{"formula": "Er₂HfS₅", "sg": "C2/m, No. 12", "xc": "r2SCAN+rVV10", "average volume per atom [Å³/atom]": 24.0}
{"formula": "SnSb₄As₃", "sg": "P3̄m1, No. 164", "xc": "r²SCAN", "average volume per atom [Å³/atom]": 28.7}
{"formula": "LiBiSnTe₃", "sg": "Imm2, No. 44", "xc": "r2SCAN+rVV10", "average volume per atom [Å³/atom]": 30.2}
{"formula": "Cd₂SnGe₂Te₃Se₂", "sg": "P3m1, No. 156", "xc": "r²SCAN", "average volume per atom [Å³/atom]": 29.7}
{"formula": "Cu₅(AsO₄)₃", "sg": "C2/c, No. 15", "xc": "r2SCAN+U", "average volume per atom [Å³/atom]": 12.2}
{"formula": "KLa₃Sc₂Ru₄As₄O₅", "sg": "P4/mmm, No. 123", "xc": "r²SCAN", "average volume per atom [Å³/atom]": 16.9}
{"formula": "LuScBr₄Cl₂", "sg": "C2/m, No. 12", "xc": "r2SCAN+rVV10", "average volume per atom [Å³/atom]": 29.7}
{"formula": "RaAg₂GeO₄", "sg": "I222, No. 23", "xc": "r²SCAN", "average volume per atom [Å³/atom]": 16.0}
{"formula": "Ag₆TeO₁₂", "sg": "R3̄, No. 148", "xc": "r²SCAN", "average volume per atom [Å³/atom]": 12.3}
{"formula": "(NH₄)₂K₁₀NaZn₆RhF₂₈", "sg": "P1, No. 1", "xc": "r2SCAN+rVV10", "average volume per atom [Å³/atom]": 12.5}
{"formula": "Fe5Co4Al", "sg": "R-3m", "xc": "r²SCAN", "average volume per atom [Å³/atom]": 11.4}
{"formula": "BiInO3", "sg": "R3c", "xc": "HSE", "average volume per atom [Å³/atom]": 14.7, "experiment": "BiInO3 (Pna21): volume 13.99 Å³/atom (diffraction)"}
{"formula": "Cu₃ZnS₈", "sg": "R3̄, No. 148", "xc": "r²SCAN", "average volume per atom [Å³/atom]": 16.5}
{"formula": "CuBeAlO₃", "sg": "P3m1, No. 156", "xc": "r²SCAN", "average volume per atom [Å³/atom]": 8.8}
{"formula": "LiCd₄AlAs₄", "sg": "P4̄2m, No. 111", "xc": "r²SCAN", "average volume per atom [Å³/atom]": 23.3}
{"formula": "Na₂Mg₃F₈", "sg": "C2/m, No. 12", "xc": "r2SCAN+rVV10", "average volume per atom [Å³/atom]": 12.2}